At the DFT-LDA level, MgGeO₂ (I4mm) shows a volume of 14.3 A^3/atom.
According to HSE03, NbTa₂Pt₂Al₄ (C222) (at 4 GPa) has a volume of 15.9 A^3/atom.
According to PET-OMat-S+D3(BJ) (machine-learned potential), double perovskite LiLa₂RuO₆ (+1% uniaxial strain along [100]) has a volume of 12.2 A^3/atom. Experiment gives unstrained LiLa2RuO6 (P21/c) a volume of 12.20 Å³/atom (diffraction).
At the r2SCAN meta-GGA level, Cu₂SiSe₄ (I4̄2m) shows a volume of 22.1 A^3/atom.
At the MACE-MPA-0 (machine-learned potential) level, Sr₂ScBiSn₂O₉ (Cmmm) shows a volume of 13.8 A^3/atom.
At the r2SCAN+D3(BJ) level, ZnAl₂Se₄ (R3̄m) (+3% biaxial strain in the (0001) plane) shows a volume of 24.2 A^3/atom. In the lab, unstrained ZnAl2Se4 (I-4) shows a volume of 23.58 Å³/atom (diffraction).
According to PET-OMat-S (machine-learned potential), Sr₄GeTeSe₄ (I4/m) has a volume of 31.0 A^3/atom.
At the SevenNet-0 (machine-learned potential) level, NaVS2 (R3m) (-2% uniaxial strain along [11-20]) (remark: not the ground state) shows a volume of 18.2 A^3/atom. When unstrained NaVS2 (R3m) is measured, the volume is 16.98 Å³/atom (diffraction).
At the r2SCAN+D3(BJ) level, Mg₂Al₂Se₃Te₂ (P3̄m1) shows a volume of 25.8 A^3/atom.
At the r2SCAN+D3(BJ) level, GeH₃Cl (Cmc2₁) shows a volume of 15.9 A^3/atom.
At the r2SCAN+rVV10 level, Sn₂ReS₃Se₃ (Cm) shows a volume of 22.5 A^3/atom.
According to r2SCAN meta-GGA, CoIrPt4Al8 (C2/m) (-2.4% biaxial strain in the (010) plane) has a volume of 14.4 A^3/atom.
At the SOGGA level, Ti₄CoPt (P4/mmm) shows a volume of 14.5 A^3/atom.
At the HSE06 hybrid DFT level, La₄CoAg₂ (C2/m) (at 8 GPa) shows a volume of 23.8 A^3/atom.
At the r2SCAN meta-GGA level, stannite Cu2ZnGeS4 (I-42m) (+3% uniaxial strain along [001]) shows a volume of 18.7 A^3/atom.
At the r2SCAN meta-GGA level, UFe₂Ge₂ (I4/mmm) (remark: doubtful) shows a volume of 16.9 A^3/atom.
According to SevenNet-0 (machine-learned potential), Ti₄GaSn (P6̄m2) has a volume of 17.4 A^3/atom.
At the rVV10 level, WSn₂S₆ (R3̄) shows a volume of 22.7 A^3/atom.
At the GGA-PBEsol level, Pb₄GeS₅ (I4) (-2.4% biaxial strain in the (001) plane) shows a volume of 23.7 A^3/atom.
At the HSE06 hybrid DFT level, Mg₂AgF₅ (Cmcm) (-1% biaxial strain in the (001) plane) shows a volume of 12.5 A^3/atom.
According to r2SCAN+D3(BJ), MoSe2 (P21/m) (-2.4% biaxial strain in the (001) plane) has a volume of 20.8 A^3/atom.
At the r2SCAN meta-GGA level, BaHfSb₂O₈ (C2/m) (-0.75% biaxial strain in the (001) plane) shows a volume of 16.8 A^3/atom.
According to PET-OMat-S (machine-learned potential), PtNi₄Al₅ (P4/m) has a volume of 12.6 A^3/atom.
At the r2SCAN meta-GGA level, MgSnZn₂O₄ (Pmm2) shows a volume of 13.9 A^3/atom.